Calculated properties

Task: estimate the DFT (r2SCAN) result for Al2Ba3O6 (space group I4/mmm, No. 139).
Answer: average volume per atom 14.8 A^3/atom

Task: estimate the DFT (r2SCAN) result for FeZr2 (space group I4/mcm, No. 140).
Answer: average volume per atom 19.0 A^3/atom
In experiments on it, the volume is 19.01 Å³/atom (diffraction).

Q: What does DFT (r2SCAN) give for Rh3SnTe5 (space group P2/m)?
A: The average volume per atom is 23.6 A^3/atom.

Task: estimate the DFT (r2SCAN) result for PtBaSi3 (space group I4mm, No. 107).
Answer: average volume per atom 19.7 A^3/atom

Task: estimate the DFT (r2SCAN) result for Au5Ba8 (space group C2/m, No. 12).
Answer: average volume per atom 45.9 A^3/atom

Task: estimate the DFT (r2SCAN) result for Eu3Ti2O5 (space group Immm).
Answer: average volume per atom 14.2 A^3/atom

Q: What does DFT (r2SCAN) give for In2Pt3Ba (space group P6/mmm, No. 191)?
A: The average volume per atom is 21.7 A^3/atom.

Task: estimate the r2SCAN+rVV10 result for Sc4HfN4 (space group I4/m).
Answer: average volume per atom 12.7 A^3/atom

Q: What does DFT (r2SCAN) give for PtZr3N (space group Cmcm, No. 63)?
A: The average volume per atom is 17.1 A^3/atom.

Q: What does r2SCAN+D4 give for NbTa2S6 (space group C2/m, No. 12)?
A: The average volume per atom is 20.3 A^3/atom.

Q: What does hybrid DFT (HSE06) give for CsAsTeO6 (space group Imma, No. 74)?
A: The average volume per atom is 13.2 A^3/atom.

Q: What does DFT (r2SCAN) give for AgCa16Si7O32 (space group Cm, No. 8)?
A: The average volume per atom is 13.9 A^3/atom.

Q: What does DFT (r2SCAN) give for Zn4Sr (space group Cmcm, No. 63) (spin polarisation off)?
A: The average volume per atom is 20.0 A^3/atom.

Q: What does r2SCAN+rVV10 give for Ga9ZnAs9S (space group R3m, No. 160)?
A: The average volume per atom is 22.2 A^3/atom.

Task: estimate the vdW-DF3-opt2 result for Bi4Te3S3 (space group R3m).
Answer: average volume per atom 30.0 A^3/atom

Q: What does DFT (r2SCAN) give for Ru32Mg31AsP32 (space group Cm, No. 8)?
A: The average volume per atom is 14.6 A^3/atom.

Task: estimate the DFT (r2SCAN) result for Fe5Pt6Al (space group Cmmm).
Answer: average volume per atom 14.0 A^3/atom

Task: estimate the DFT (r2SCAN) result for AgTaP4O13 (space group P212121, No. 19).
Answer: average volume per atom 13.5 A^3/atom
When AgTaP4O13 (P212121) is measured, the volume is 13.36 Å³/atom (diffraction).

Task: estimate the DFT (r2SCAN) result for Pd2LaO4 (space group I41/a, No. 88).
Answer: average volume per atom 13.0 A^3/atom

Q: What does DFT (r2SCAN) give for WZrLi2O6 (space group R3, No. 146)?
A: The average volume per atom is 10.7 A^3/atom.

Q: What does r2SCAN+rVV10 give for dehydroxylated pyrophyllite (Al2Si4O11) (space group P-1, No. 2)?
A: The average volume per atom is 12.8 A^3/atom.
Experiment gives it a volume of 13.02 Å³/atom (diffraction).

Task: estimate the DFT (r2SCAN) result for Co21Mn2B6 (space group Fm-3m, No. 225).
Answer: average volume per atom 9.7 A^3/atom

Q: What does r2SCAN+rVV10 give for Bi2TlCa3 (space group P4/mmm, No. 123)?
A: The average volume per atom is 29.8 A^3/atom.

Task: estimate the DFT (r2SCAN) result for Sr24CoIr7O48 (space group P-1).
Answer: average volume per atom 14.0 A^3/atom

Task: estimate the DFT (r2SCAN) result for Mg4CuO5 (space group I4/mmm, No. 139).
Answer: average volume per atom 9.3 A^3/atom

Q: What does PBE0 give for Mg3BN3 (space group P63/mmc, No. 194)?
A: The average volume per atom is 12.4 A^3/atom.
When it is measured, the volume is 12.46 Å³/atom (diffraction).

Task: estimate the DFT (r2SCAN) result for VSrTlO4 (space group P212121, No. 19).
Answer: average volume per atom 15.9 A^3/atom
Experimentally, it has a volume of 15.83 Å³/atom (diffraction).

Q: What does DFT (r2SCAN) give for Ag3P11 (space group Cm)?
A: The average volume per atom is 20.5 A^3/atom.
In the lab, it shows a volume of 20.31 Å³/atom (diffraction).

Q: What does r2SCAN+rVV10 give for RuB (space group P-6m2, No. 187)?
A: The average volume per atom is 10.0 A^3/atom.

Task: estimate the r2SCAN+rVV10 result for Ag2CdSiTe3Se (space group Cm).
Answer: average volume per atom 29.5 A^3/atom

Q: What does HSE06+D3 give for wurtzite LiCl?
A: The average volume per atom is 19.3 A^3/atom.
Measurements on LiCl (Fm-3m) find a volume of 17.00 Å³/atom (diffraction).

Task: estimate the DFT (r2SCAN) result for AgYSb2 (space group P4/nmm, No. 129).
Answer: average volume per atom 24.6 A^3/atom